First-principles data

| compound | symmetry | case | method | remark | result | expt. |
|---|---|---|---|---|---|---|
| Hf2O7Pb3 | I4/mmm | - | PBEsol | - | formation energy -2.34 eV/atom | - |
| NbP | I41md | under biaxial strain of -1% in the (001) plane | PBEsol | without LO-TO splitting | highest zone-center phonon frequency 393 cm-1 | unstrained NbP (I41md): highest zone-centre phonon = 391 cm⁻¹ (single crystal, Raman at room temperature) |
| CdCo5O6 | P3m1 | P = 8 GPa | PBEsol | - | density of states within about 0.4 eV of the Fermi level 0.939 states/eV per atom; spin polarisation near the Fermi level -76.73 %; largest spin moment on one atom 2.363 μB | - |
| HgPbSTe | R3m | - | MACE-MPA-0 (machine-learned potential) | doubtful: it relaxed to a cell whose proportions differ from the given one's by over 8% | volume 35.8 Å³/atom | - |
| 4H-CSi | - | relaxed from P63mc polymorph 2 | revPBE+D3(BJ) | doubtful: it includes the strain energy of another functional's geometry | energy relative to the R3m structure -0.16 meV/atom | - |
| hcp Ru | - | under biaxial strain of -2.4% in the (11-20) plane | WC | - | volume 13.1 Å³/atom | unstrained Ru (P63/mmc): volume = 13.55 Å³/atom (diffraction) |
| FeNi3 | R-3m | under biaxial strain of +0.5% in the (11-20) plane | PBEsol | - | net magnetic moment 1.08 μB/atom | unstrained FeNi3 (Pm-3m): saturation moment per atom = 1.183 μB (magnetic induction) |
| Mo2Re2SSe7 | P3m1 | - | PBE+D3(BJ) | - | formation energy -0.42 eV/atom | - |
| B3C3Ca | R3m | - | PBEsol | - | density of states within about 0.2 eV of the Fermi level 0.348 states/eV per atom; shear modulus (Hill average) 26.53 GPa; Young's modulus (Hill average) 74.93 GPa; elastic constant C11 182.8 GPa; elastic constant C12 114.7 GPa; elastic constant C13 180.8 GPa | - |
| CaZnSeTe | P3m1 | - | MACE-MPA-0 (machine-learned potential) | without LO-TO splitting | highest zone-center phonon frequency 218 cm-1 | - |
| A-Gd2O3 | - | - | PBEsol | - | lattice constant a 3.705 Å; lattice constant c 5.834 Å; density 8.677 g/cm³; mean distance to the nearest neighbour 2.299 Å; shortest distance from O to its first shell of neighbours 2.229 Å; longest distance from O to its first shell of neighbours 2.580 Å | Gd2O3 (body-centred cubic, Ia-3): density = 7.407 g/cm³ (288 K) |
| stishovite (SiO2) | P42/mnm | - | PBEsol | - | bulk modulus 294 GPa | bulk modulus = 306 GPa (stishovite, 300 K) |
| B2BaS4 | Cc | under biaxial strain of +2.4% in the (100) plane, other dimensions fixed | PBEsol+D3 | - | calculated band gap 2.47 eV | - |
| In5GaAs6 | Cm | +1.2% biaxial strain in the (001) plane | r2SCAN | - | longest distance from In to its first shell of neighbours 2.683 Å; strain normal to the (001) plane -0.672 % | - |
| Al2CuTi | Imm2 | - | r2SCAN | - | density of states within about 0.2 eV of the Fermi level 0.498 states/eV per atom; mean Fermi velocity 4.351 10⁵ m/s; spin polarisation near the Fermi level 2.83 %; largest spin moment on one atom 0.800 μB | - |
| PbSSeSn | R3m | - | SevenNet-l3i5 (machine-learned potential) | - | volume 27.4 Å³/atom | - |
| AlGaInN3 | Cm | - | r²SCAN+rVV10 | - | mean electron effective mass 0.17 m_e | - |
| Co3Ni2Pd2 | R3m | under biaxial strain of +0.8% in the (0001) plane | PBE | - | strain normal to the (0001) plane -0.535 % | - |
| ordered Cd0.5Zn0.5S | P3m1 | - | r2SCAN | - | static dielectric constant 9.0 | - |
| GeLi2PbS4 | C2/m | - | PBE | - | density 4.194 g/cm³; mean distance to the nearest neighbour 2.489 Å; lattice constant a 12.52 Å; lattice constant b 3.701 Å; lattice constant c 7.254 Å; β of the conventional cell 96.45 ° | GeLi2PbS4 (tetragonal, I-42m): density = 4.244 g/cm³ (173 K, calculated from X-ray cell) |
| ordered GaP0.75As0.25 | Pm | - | HSE06@PBE | - | calculated smallest direct gap 1.914 eV | - |
| MgSe3Zn2 | P3m1 | - | HSE06@PBE | - | calculated band gap 2.53 eV | - |
| Co2AgAl | P-6m2 | - | PBE | - | net magnetic moment 0.50 μB/atom | - |
| PbCdSe2 | Pmn21 | - | PBE0@PBE | - | calculated smallest direct gap 2.061 eV | - |